Calculated properties

1. RuSr2H6 (Fm-3m, #225): PBEsol (remark: without LO-TO splitting) maximum zone-center phonon frequency (no LO-TO splitting) 1776 cm⁻¹
2. Pt4Ti3 (I4/mmm, #139), +0.8% uniaxial strain along [100]: PBEsol (remark: without LO-TO splitting) maximum zone-center phonon frequency (no LO-TO splitting) 269 cm⁻¹
3. GaHg2AgTe4 (I-42m, #121), +2.4% biaxial strain in the (001) plane: r2SCAN (remark: without LO-TO splitting) maximum zone-center phonon frequency (no LO-TO splitting) 191 cm⁻¹
4. CuZr2As3 (P-4m2): HSE06 (remark: without LO-TO splitting) maximum zone-center phonon frequency (no LO-TO splitting) 258 cm⁻¹
5. Nb4N5 (I4/m), +1.5% uniaxial strain along [100], other dimensions held: PBEsol (remark: without LO-TO splitting) maximum zone-center phonon frequency (no LO-TO splitting) 664 cm⁻¹
6. NiIn2 (Fm-3m): WC (remark: without LO-TO splitting) maximum zone-center phonon frequency (no LO-TO splitting) 176 cm⁻¹
7. BeMg6Se3Te4 (R3m, #160): PET-MAD-S 1.6 (machine-learned potential) (remark: without LO-TO splitting) maximum zone-center phonon frequency (no LO-TO splitting) 499 cm⁻¹
8. InYO3 (P6_3/mmc, #194), on the lattice of LaInO3: MACE-MPA-0 (machine-learned potential) (remark: without LO-TO splitting) maximum zone-center phonon frequency (no LO-TO splitting) 569 cm⁻¹; vs experiment: unstrained InYO3 (P63cm): highest zone-centre phonon 611 cm⁻¹ (powder, 295 K, Raman)
9. Cd5MgS6 (R3, #146): PBEsol (remark: without LO-TO splitting) maximum zone-center phonon frequency (no LO-TO splitting) 331 cm⁻¹
10. Ce2N2Se (P-3m1, #164): PBEsol (remark: without LO-TO splitting) maximum zone-center phonon frequency (no LO-TO splitting) 461 cm⁻¹
11. AgBaSeF (P4/nmm, #129), +3% uniaxial strain along [100], other dimensions held: PET-OMAD-S+D3(BJ) (machine-learned potential) (remark: without LO-TO splitting) maximum zone-center phonon frequency (no LO-TO splitting) 256 cm⁻¹
12. Ni2IrLa2 (Immm, #71): PBEsol (remark: without LO-TO splitting) maximum zone-center phonon frequency (no LO-TO splitting) 237 cm⁻¹